Formula  Space group  Method  Volume [Å³ per atom]  experiment
orthorhombic GeS  Pnma  r2SCAN+rVV10  21.1  volume 20.48 Å³/atom (diffraction)
orthorhombic calcium rhodium oxide CaRh2O4  Pnma  r2SCANh  10.7  volume 10.48 Å³/atom (diffraction)
trigonal yttrium nitride Y2N  P-3m1  vdW-DF-cx  20.6  -
beta-Mn2GeO4  -  r²SCAN  11.3  -